{"compound": "Cd3 S1 Se1 Te1", "space_group": "#156", "method": "DFT (PBE)", "K_0 [GPa]": 43}
{"compound": "cubic ZnZrF₆", "method": "MACE-MPA-0 (machine-learned potential)", "K_0 [GPa]": 78}
{"compound": "defect chalcopyrite CdIn₂Te₄", "method": "vdW-DF-cx", "K_0 [GPa]": 27}
{"compound": "cubic perovskite GeTiO₃", "method": "vdW-DF-cx", "K_0 [GPa]": 194}
{"compound": "Bi1 Ga1 In1 P1", "space_group": "#25", "method": "PET-OMat-S (machine-learned potential)", "K_0 [GPa]": 44}
{"compound": "hexagonal La₂O₃", "method": "DFT (PBE)", "K_0 [GPa]": 115, "experiment": "bulk modulus = 113 GPa (A-type hexagonal)"}
{"compound": "B1 Cr6 Si1 Sn1", "space_group": "#174", "method": "PET-OMat-S (machine-learned potential)", "K_0 [GPa]": 160}
{"compound": "B2 RuTi", "space_group": "Pm-3m", "method": "DFT (PBEsol)", "K_0 [GPa]": 235}
{"compound": "Ge1 Si5", "space_group": "#156", "method": "PET-OMat-S (machine-learned potential)", "K_0 [GPa]": 82}
{"compound": "KBiO2", "space_group": "R-3m", "method": "MACE-MPA-0 (machine-learned potential)", "K_0 [GPa]": 67}
{"compound": "ordered SnCd₀.₅Zn₀.₅O₂", "space_group": "#6", "method": "MACE-MPA-0 (machine-learned potential)", "K_0 [GPa]": 53}
{"compound": "fluorite-type TiH₂", "method": "MACE-MPA-0 (machine-learned potential)", "remark": "doubtful: the cell is unstable against strain in DFT", "K_0 [GPa]": 162, "experiment": "TiH2 (I4/mmm): bulk modulus = 142 GPa (powder, synchrotron X-ray diffraction to 90 GPa)"}
{"compound": "ordered Cd₀.₅Zn₀.₅S₀.₇₅Se₀.₂₅", "space_group": "#156", "method": "Stillinger-Weber (force field)", "K_0 [GPa]": 77}
{"compound": "Ca2 O6 Sn1 Ti1", "space_group": "#123", "method": "rigid-ion Morse (force field)", "K_0 [GPa]": 168}
{"compound": "galena (PbS)", "space_group": "#225", "method": "MS2", "K_0 [GPa]": 59, "experiment": "bulk modulus = 59.3 GPa (galena, single crystal, 298 K, from single-crystal elastic constants)"}
{"compound": "Ru1 Te2", "space_group": "#205", "method": "PET-OMat-S (machine-learned potential)", "K_0 [GPa]": 113}
{"compound": "ordered Ga₁.₅In₁.₅N₂As", "space_group": "#8", "method": "PET-OMat-S (machine-learned potential)", "K_0 [GPa]": 93}
{"compound": "B3 Ga1 P4", "space_group": "#38", "system": "Ima2 site ordering", "method": "GFN1-xTB (tight binding)", "K_0 [GPa]": 120}
{"compound": "Li2 Mg1 Pb1", "space_group": "#194", "method": "MACE-MPA-0 (machine-learned potential)", "K_0 [GPa]": 29}
{"compound": "ordered Cd₀.₅Zn₀.₅SnSb₂", "space_group": "#39", "method": "MACE-MPA-0 (machine-learned potential)", "K_0 [GPa]": 39}
{"compound": "ordered Ta₂.₅Nb₀.₅VC₄", "space_group": "#10", "method": "PET-MAD-S 1.6 (machine-learned potential)", "K_0 [GPa]": 248}
{"compound": "Cd5 Cu5 Sr2", "space_group": "#187", "method": "SevenNet-l3i5 (machine-learned potential)", "K_0 [GPa]": 54}
{"compound": "C2 Si1 Ti1", "space_group": "#160", "method": "DFT (r2SCAN)", "K_0 [GPa]": 191}
{"compound": "ordered Mg₀.₅Zn₀.₅S", "space_group": "#115", "method": "MACE-MPA-0 (machine-learned potential)", "K_0 [GPa]": 64}